{"formula": "HfSnPtSe₆", "sg": "R3, #146", "xc": "HSE06+D3(BJ)", "remark": "without LO-TO splitting", "highest Γ-point phonon frequency [1/cm]": 242}
{"formula": "brookite TiO2", "sg": "Pbca", "case": "-0.8% uniaxial strain along [001]", "xc": "r²SCAN", "longest O bond length in the first coordination shell [Å]": 2.055, "average lateral strain [%]": 0.291}
{"formula": "ScIn₃GaN₅", "sg": "R3m, #160", "case": "-2.25% biaxial strain in the (0001) plane, other dimensions held", "xc": "GGA-PBEsol", "lowest zone-center optical phonon frequency (negative if imaginary) [1/cm]": 45.73}
{"formula": "LiGaSeS", "sg": "I2₁2₁2₁, #24", "xc": "WC", "theoretical electronic band gap [eV]": 2.46}
{"formula": "BaCaZn₂Pb₂", "sg": "P3̄m1, #164", "xc": "HSE06", "theoretical electronic band gap [eV]": 0.00}
{"formula": "TaMo₂N₃", "sg": "Amm2, #38", "xc": "optB88-vdW", "volume [Å^3/atom]": 10.5}
{"formula": "Nb₅VCN₅", "sg": "P3m1, #156", "xc": "rev-vdW-DF2", "electronic DOS in a window of about ±0.4 eV centered on the Fermi energy [states/eV per atom]": 0.314}
{"formula": "In₂AgZn", "sg": "P4mm, #99", "xc": "AM05", "remark": "doubtful", "Fermi-surface average of vF [10⁵ m/s]": 10.83}
{"formula": "NiAlGe", "sg": "P4/nmm", "xc": "SG4", "remark": "without LO-TO splitting", "highest Γ-point phonon frequency [1/cm]": 360}
{"formula": "3C-GeC", "xc": "HSE06", "theoretical minimum direct band gap [eV]": 4.528}
{"formula": "Y2RuNi3", "sg": "R-3m", "xc": "r²SCAN", "remark": "without LO-TO splitting", "highest Γ-point phonon frequency [1/cm]": 254}
{"formula": "La₆As₂PSb₃", "sg": "C2/m, #12", "xc": "PET-MAD-S 1.6 (machine-learned potential)", "shear sound speed (polycrystalline) [km s⁻¹]": 2.473, "Debye characteristic temperature from elastic data [K]": 257.4}
{"formula": "ZrTi₂O", "sg": "Cmmm, #65", "xc": "HSE06", "electronic DOS in a window of about ±0.2 eV centered on the Fermi energy [states/eV per atom]": 0.418, "Fermi-surface average of vF [10⁵ m/s]": 3.920}
{"formula": "CsICl₂", "sg": "P6₃/mmc, #194", "xc": "r2SCAN+D4", "remark": "doubtful: it includes the strain energy of another functional's geometry", "formation energy from the elements [eV/atom]": -1.37, "measured": "CsICl2 (R-3m): formation enthalpy -511 kJ/mol (powder, reaction calorimetry with aqueous silver nitrate)"}
{"formula": "wurtzite MgTe", "sg": "P6₃mc, #186", "xc": "HLE16", "direction-averaged optical dielectric constant": 4.310, "static refractive index n(0) averaged over directions": 2.076, "Δn (ne − no)": 0.016}
{"formula": "Mg₃Zn₄S₇", "sg": "R3m, #160", "xc": "r2SCAN+D3(BJ)", "remark": "doubtful: it includes the strain energy of another functional's geometry", "formation energy from the elements [eV/atom]": -1.31}